Computed values

HfNbTaTiC4 [No. 2] by DFT (LDA) -> calculated band gap Eg 0.00 eV
MgIn2SiO6 [R-3], on the lattice of MgY2SiO6 by TASK -> hole conductivity effective mass (directional harmonic mean) 2.004 m_e
CoPtRh3Al3 [No. 99] by hybrid DFT (HSE06) -> ΔHf -0.78 eV atom⁻¹
Sr4PdCuZn2 [No. 187] by DFT (PBEsol) -> density of states N(E) averaged over approximately EF ± 0.4 eV 0.692 states/eV per atom
KCdFBrCl [Cm] by DFT (r2SCAN) (remark: doubtful) -> hole conductivity effective mass (directional harmonic mean) 3.572 m_e
C15H10O2 [No. 2] by r2SCAN+D3(BJ) -> b 9.279 Å, unit cell dimension c 14.73 Å, density 1.482 g/cm^3, average nearest-neighbor distance ⟨dNN⟩ 1.148 Å; vs lab value: a = 3.89, b = 9.384, c = 14.852 Å (single crystal, 296 K, single-crystal X-ray diffraction, on the paper's own axes)
Ti5Al11 [P4mm], +3.6% uniaxial strain along [110] by WC -> density of states N(E) averaged over approximately EF ± 0.4 eV 0.497 states/eV per atom
Sr4Ir4Ga2PbGe [No. 107] by DFT (r2SCAN) -> density of states N(E) averaged over approximately EF ± 0.4 eV 0.465 states/eV per atom
tetragonal perovskite potassium niobate by GW (G0W0@r2SCAN) -> calculated direct gap Eg,dir 3.922 eV
CaZrSiGeO7 [No. 1] by SG4 -> calculated band gap Eg 4.56 eV
CuCdGe2As4 [No. 82], +2.4% biaxial strain parallel to (001), zero out-of-plane strain by WC (remark: doubtful: the average over energy may be far from the value at the Fermi level itself, and can even change the other way) -> density of states N(E) averaged over approximately EF ± 0.2 eV 0.490 states/eV per atom
CsMn2F5 [No. 74] by PBE+U -> maximum site-projected spin moment 4.670 μ_B
Hf3TiBi2As2 [No. 156] by PBEsol+DMFT -> largest long-lived d-shell local moment in the paramagnetic state 0.102 μ_B, max. d-shell μ_inst 1.662 μ_B, effective mass enhancement 1.083
HfPd2Al [No. 194] by DFT (PBEsol) -> ΔHf -0.84 eV atom⁻¹
FeC4N6 [No. 136] by DD-RSH-CAM -> calculated band gap Eg 5.59 eV
Hf2VSe6 [C2/m] by rev-vdW-DF2 -> calculated band gap Eg 0.00 eV
CuBSSe [No. 9] by CHGNet 0.3.0 (machine-learned potential) -> volume 15.6 Å³ per atom
CoPt6Pd5 [No. 65] by TASK -> calculated band gap Eg 0.00 eV
Ga6AlAs6Sb [No. 160] by DFT (r2SCAN) -> volume 23.6 Å³ per atom
CoNi2Cu3Al6 [Pm], +4.5% biaxial strain in the (001) plane by DFT (LDA) -> density of states N(E) averaged over approximately EF ± 0.4 eV 0.353 states/eV per atom, maximum site-projected spin moment 0.000 μ_B
Pd3Pt2Ni3 [R3m], at 8 GPa by DFT (PBEsol) -> relative volume change -3.199 %
MoMn2Ga [No. 225] by r2SCAN+rVV10 (remark: doubtful) -> ΔHf -0.11 eV atom⁻¹
Sc4PdNi3 [No. 166], -3% biaxial strain parallel to (0001), zero out-of-plane strain by SOGGA -> density of states N(E) averaged over approximately EF ± 0.2 eV 0.646 states/eV per atom, strain energy 27.30 meV per atom, avg. in-plane stress (+ = tension) -9.731 GPa
HfPtCuIn [No. 216] by DFT (r2SCAN) -> calculated band gap Eg 0.00 eV